Computed values

With r2SCAN, we obtain for the point defect Hf(Zr)× (site 3 of 3) in NbZr₃HfN₅ [No. 107] (50-atom cell, from the pure elements) (remark: doubtful: the cells may differ in a second way, such as a distortion that only some of them made, so their differences needn't come from the stated change) a defect formation enthalpy ΔHf of -0.44 eV. Calculations on the (112̄0) AgMgCl₃ surface [No. 148] (9.7 Å film) with PBEsol yield a valence band maximum below the vacuum level of 6.91 eV. Calculations on the point defect C(N) in Y₂NO [No. 166] (1 in 7) with PBEsol yield a substitution energy E_sub of 2.46 eV. Calculations on the point defect Cd(Mg) (next to 4 Ir and 10 Mg) in AgIr₂Mg₆ [No. 164] (1 in 24) with PET-OMAD-S (machine-learned potential) yield a substitution energy E_sub of 0.07 eV. Calculations on Bi₂Sc₃ZrLa₄Sb₂ [No. 5] with r2SCAN yield a D_calc of 6.801 g/cm^3, a mean distance to the closest neighbouring atom of 3.156 Å, a unit-cell parameter a of 6.450 Å, a cell length b of 16.94 Å, a cell length c of 6.449 Å and an angle β between the conventional lattice vectors a and c of 90.51 °. Calculations on the point defect Nᵢ× in PdTa₂C [No. 166] (28-atom cell, from the pure elements) with r²SCAN+SOC yield a defect formation enthalpy ΔHf of -0.14 eV. With r2SCAN, we obtain for the point defect Fe(Al) in scandium orthoaluminate perovskite (1 in 8) a calculated largest spacing between adjacent energy levels near the Fermi level of 1.878 eV and a calculated energy gap between occupied and unoccupied states of 1.878 eV. With PBEsol, we obtain for the (1 1 0) Al₂GeSe surface [No. 122] (10.1 Å film) a calculated smallest valence-to-conduction band gap at the same k-point of 0.621 eV. With PBEsol, we obtain for the point defect P(Pt)× in Pt₂BaP₂ [No. 139] (25-atom cell) an electronic density of states near the Fermi level (within about 0.4 eV) of 0.399 states/eV per atom. With r2SCAN, we obtain for GaAgLa₄ [No. 124] an electronic density of states near the Fermi level (within about 0.4 eV) of 1.236 states/eV per atom. Calculations on PbRuTeO6 [P312] with PBEsol yield a unit-cell parameter a of 5.263 Å, a cell length c of 5.306 Å, a D_calc of 6.937 g/cm^3, a mean distance to the closest neighbouring atom of 2.035 Å and a min. internuclear distance of 1.972 Å. With r²SCAN+SOC, we obtain for the point defect Vac(Ga)× in SnGa₂La₂ [No. 127] (30-atom cell, from the pure elements) (remark: doubtful: it includes the strain energy of another functional's geometry) a defect formation enthalpy ΔHf of 1.22 eV. Calculations on the point defect Vac(Ag)× (site 3 of 4) in AlAg₂ [No. 8] (36-atom cell, Al-rich) with r²SCAN+D4 yield a defect formation enthalpy ΔHf of 0.78 eV. Calculations on OsCsNO₃ [No. 62] with HISS+SOC yield a calculated smallest valence-to-conduction band gap at the same k-point of 5.088 eV. With LDA, we obtain for Mo₂TlO₂Cl₇ [No. 59] a highest spin moment of any atom of 0.749 μ_B. Calculations on W₆NbTa₅ [No. 71] with PBEsol yield a Debye characteristic temperature from elastic data of 278.8 K. With PBEsol, we obtain for the point defect Pd(Ni) (5-fold site) in Ga₂Ni₂Sr [No. 67] (1 in 12) an electronic density of states near the Fermi level (within about 0.4 eV) of 0.596 states/eV per atom. Calculations on the (0 1 0) ordered Ga₀.₆Al₀.₄P₀.₈Sb₀.₂ surface [No. 8] (3.9 Å film) with PBEsol yield a calculated band gap of 1.72 eV. Calculations on hcp cobalt metal with EAM (force field) yield an atomic volume of 11.1 Å3/atom. In experiments on it, the volume is 11.08 Å³/atom (diffraction). With r²SCAN-L, we obtain for Au substituting for In in TiAl3-type Pd3In [I4/mmm] (1 in 8) an electronic density of states near the Fermi level (within about 0.4 eV) of 0.694 states/eV per atom. With r2SCAN, we obtain for a neutral N vacancy (next to 2 Al and 2 Ga) in ScGaAlN3 [Cmc21] (24-atom cell, from the pure elements) a defect formation enthalpy ΔHf of 4.72 eV. Calculations on Se substituting for S in TiS [P63/mmc] (4.17% Se) with r²SCAN+SOC yield an electronic density of states near the Fermi level (within about 0.4 eV) of 0.611 states/eV per atom. With PBEsol+DMFT, we obtain for the (111) surface of Rb2NbCl6 [Fm-3m] (11.5 Å film) a max. long-lived d moment (PM state) of 0.921 μ_B and a largest instantaneous d-shell moment m_inst of 1.592 μ_B. Calculations on Ga substituting for Zn (5-fold site) in Sr3Ag3Zn8 [C2/m] (1 in 16) with r2SCAN yield a unit-cell parameter a of 14.29 Å, a cell length b of 9.389 Å, a cell length c of 4.500 Å, an average distance from the dopant site to its 5 nearest neighbors of 2.686 Å and a relative variation of the volume per atom of 0.057 %.